Calculated properties

With r²SCAN+D3(BJ), we obtain for CaB2HfO6 [R-3c] a theoretical VBM–CBM gap of 5.73 eV.
Calculations on SnTi2 [#194] (under 4 GPa) with r²SCAN yield an atomic volume of 17.6 A^3/atom. When SnTi2 (P63/mmc) at ambient pressure is measured, the volume is 17.81 Å³/atom (diffraction).
With HISS, we obtain for Zr3Cu2NiGa3 [P-62m] a mean density of states in a window of roughly ±0.2 eV centred on EF of 0.302 states/eV per atom.
With v2-sregTM, we obtain for CdGa [P-6m2] a mean density of states in a window of roughly ±0.2 eV centred on EF of 0.400 states/eV per atom.